## hexagonal Li2O2 (P6_3/mmc, hexagonal)
r2SCAN+rVV10 results
E_f: -1.57 eV per atom
expt.: formation enthalpy = -151.9 kcal/mol (298 K)

## LiLaMg2 (210) surface (P4_2/mmc, tetragonal)
r²SCAN results
surface formation energy: 0.88 J/m²

## Y4N3S (R-3m, rhombohedral)
r2SCAN+rVV10 results
total magnetic moment per atom: 0.00 μB per atom

## IrGa2 (Fm-3m, cubic)
r2SCAN+rVV10, from the Fermi surface results
direction-averaged plasma frequency: 7.74 eV

## Sc6Ti2N7 (Fm-3m), element: Ti
r2SCAN, harmonic results
r2SCAN rms vibrational amplitude of Ti per Cartesian direction at 298 K: 0.068 Å

## Ti3Ta3N7 (R3, rhombohedral), wavelength: 633, thickness: 10
PBEsol, for the best-conducting or the mean polarisation results
remark: above a zero of ε1 at 0.35 eV that is too damped to count
lowest plasmon energy (best-conducting or mean polarization): 15.01 eV

## Mg6GeSb (101) surface (P4/nmm, tetragonal)
r²SCAN results
WF: 3.35 eV

## CaCu3O4 (Pm-3n), (211) surface
r²SCAN results
surface formation energy: 1.14 J/m²

## LiSr2As (R3m, rhombohedral)
r2SCAN+rVV10 results
atomic volume: 32.5 Å3/atom

## full-Heusler Fe2TiSn
r²SCAN results
atomic volume: 14.4 Å3/atom
expt.: volume = 13.96 Å³/atom (diffraction)

## LaCrTeO6 (P-31c, trigonal)
r2SCAN+U results
mass per unit volume: 5.70 g/cm^3
energy relative to the most stable decomposition products: -32 meV per atom

## SrCuAsH (P4/nmm, tetragonal)
r2SCAN+rVV10, from the optical spectrum results
intraband plasma energy ħω_p: 3.68 eV

## Ge4Te5 (P-3m1)
r2SCAN+D4 results
calculated electronic band gap: 0.00 eV

## NdRhSe3 (P21/m)
r²SCAN results
remark: 4f moments left out
total magnetic moment per atom: 0.00 μB per atom

## Cu3HfTa3O11 (Cc, monoclinic), temperature: 300
r2SCAN+U results
phonon thermal conductivity in the c direction at room temperature from the BTE with r2SCAN+U force constants: 1.63 W/m·K

## Cu4Ga5Al (P-3m1)
r²SCAN results
atomic volume: 14.8 Å3/atom

## Lu2PdSi3 (Pmma, orthorhombic)
r²SCAN results
total magnetic moment per atom: 0.00 μB per atom

## Sn3Ge5Si2O20 (111) surface (P2, monoclinic)
r²SCAN results
surface formation energy: 1.27 J/m²

## CsTl2CuTiTe4 (P2_12_12_1, orthorhombic)
GGA-PBEsol results
mass per unit volume: 6.33 g/cm^3
energy relative to the most stable decomposition products: 30 meV per atom

## FeN (10-10) surface (P6_3mc, hexagonal)
r²SCAN results
ionization potential: 4.26 eV

## CdZnSe2 (P-4m2, tetragonal), temperature: 300
HSE results
phonon thermal conductivity along c at room temperature from Boltzmann transport calculations with the HSE06 hybrid functional: 7.60 W/m·K

## SbSiTe3 (R-3)
r2SCAN+rVV10 results
mass per unit volume: 5.46 g/cm^3
energy relative to the most stable decomposition products: -25 meV per atom
E_coh per atom: 3.16 eV per atom

## BaGa2O4 (Pna21), (110) surface
r²SCAN results
ionization potential: 5.12 eV

## Zr5Al3N (P6_3/mcm, hexagonal)
r²SCAN results
atomic volume: 18.4 Å3/atom